Calculated properties

Crystal	Symmetry	Case	Functional	Share of the lattice thermal conductivity that is tunnelling between modes at 300 K by the Boltzmann equation in a learned potential [%]	Share of the heat-carrying phonons' scattering that is by four-phonon collisions at 300 K by the Boltzmann equation in a learned potential [%]	Free path beyond which half of the heat is carried at 300 K by the Boltzmann equation in a learned potential [nm]	Lattice thermal conductivity along a at 300 K by the Boltzmann equation in a learned potential [W/(m K)]	Lattice thermal conductivity along b at 300 K by the Boltzmann equation in a learned potential [W/(m K)]	Lattice thermal conductivity along c at 300 K by the Boltzmann equation in a learned potential [W/(m K)]	experimental value
ZnB12C2	Imma	temperature: 300	Boltzmann equation in PET-MAD, on a structure that the potential relaxed and DFT didn't	3.10	3.0	25.3	22.36	11.38	27.33	-
TiTaVO6	P42nm	temperature: 300	Boltzmann equation in PET-OMat, on a structure that the potential relaxed and DFT didn't	34.79	18.3	6.2	2.43	2.43	3.01	-
LiBSe2	P-4m2	temperature: 300, grain: 20	Boltzmann equation in PET-MAD, on a structure that the potential relaxed and DFT didn't	0.00	6.0	80.5	45.90	45.90	16.98	-
rubidium disilicate	P-43m	temperature: 300	Boltzmann equation in PET-MAD, on a structure that the potential relaxed and DFT didn't	13.35	10.6	11.6	1.41	1.41	1.41	-
K2NaP	R3m	temperature: 300	Boltzmann equation in PET-MAD, on a structure that the potential relaxed and DFT didn't	18.75	14.0	6.7	1.13	1.13	0.58	-
NiPtO4	P2/m	temperature: 300	Boltzmann equation in PET-MAD, on a structure that the potential relaxed and DFT didn't	0.35	3.4	72.5	26.43	55.65	29.48	-
Mg2ZnO3	P-3m1	temperature: 300, grain: 20	Boltzmann equation in PET-MAD, on a structure that the potential relaxed and DFT didn't	4.71	7.2	10.6	13.22	13.22	8.69	-
ZnBeTe2	R3m	temperature: 300	Boltzmann equation in PET-MAD, on a structure that the potential relaxed and DFT didn't	0.00	13.0	249.7	24.21	24.21	21.98	-
Sn2GeTe3	P3m1	temperature: 300	Boltzmann equation in PET-MAD, on a structure that the potential relaxed and DFT didn't	18.39	17.6	5.9	1.34	1.34	0.83	-
vanadium(V) oxide arsenate	P4/n	temperature: 300	Boltzmann equation in PET-MAD, on a structure that the potential relaxed and DFT didn't	4.04	11.4	17.6	10.02	10.02	1.77	-
ZnIn2SnP4	I-4	temperature: 300	Boltzmann equation in PET-MAD, on a structure that the potential relaxed and DFT didn't	0.14	20.2	391.3	37.50	37.50	35.08	-
Cu13Mg3Co4Pt3Rh3O26	R3	temperature: 300, grain: 50	Boltzmann equation in PET-MAD, on a structure that the potential relaxed and DFT didn't	2.64	16.5	217.4	14.76	14.76	18.08	-
scandium sesquioxide	C2/m	temperature: 300	Boltzmann equation in PET-MAD, on a structure that the potential relaxed and DFT didn't	6.00	7.0	17.3	8.39	11.32	6.96	Sc2O3 (Ia-3): thermal conductivity = 17 W/(m K) (polycrystal, 300 K); Sc2O3 (bixbyite, Ia-3): thermal conductivity = 17 W/(m K) (298 K)
Ni5SO8	R-3m	temperature: 300	Boltzmann equation in PET-OMat, on a structure that the potential relaxed and DFT didn't	14.36	6.5	20.1	2.86	2.86	3.22	-
sodium cuprate(III)	C2/m	temperature: 300	Boltzmann equation in PET-MAD, on a structure that the potential relaxed and DFT didn't	2.00	14.0	25.8	5.90	35.06	7.74	-
ZnMo2F8	P-1	temperature: 300	Boltzmann equation in PET-OMat, on a structure that the potential relaxed and DFT didn't	17.04	23.1	9.0	2.59	2.16	1.49	-